crystal & symmetry & method & V/N [Å³ per atom] & measured \\
\hline
Zr4Tl2C2N & R-3m & r2SCAN & 16 & - \\
V2O5 & I4/m & r2SCAN+D4 & 14 & V2O5 (Pmmn): volume = 12.65 Å³/atom (diffraction) \\
Cs2PbO3 & Cmcm & HSE06 & 23 & - \\
Ca2Ge3O8 & C2/m & HSEsol & 11 & - \\
Pb2Hf2ZrN3 & I4/mmm & r2SCAN & 17 & - \\
RbDyTe2 & R-3m & r2SCAN+rVV10 & 37 & - \\
AgMg2AlTe4 & I-42m & r2SCAN+rVV10 & 32 & - \\
Cs2Ni(CN)4 & C2/m & r2SCAN & 23 & - \\
K3Sr5Ge4Ta4O24 & P4/mmm & r2SCAN & 12 & - \\
ZnAu2SnTe4 & I-42m & r2SCAN+rVV10 & 31 & - \\
Cs4K3Mg6F19 & I4/mmm & r2SCAN+rVV10 & 14 & - \\
Tm2SbTe3 & P-4m2 & r2SCAN+rVV10 & 28 & - \\
InSn3Bi & P2_1/m & r2SCAN+rVV10 & 29 & - \\
AuAl7W12O48 & P1 & r2SCAN & 15 & - \\
AgSbSe & Pnma & r2SCAN+rVV10 & 29 & - \\
Ti5O(AsO4)6 & R-3 & HSE06 & 16 & - \\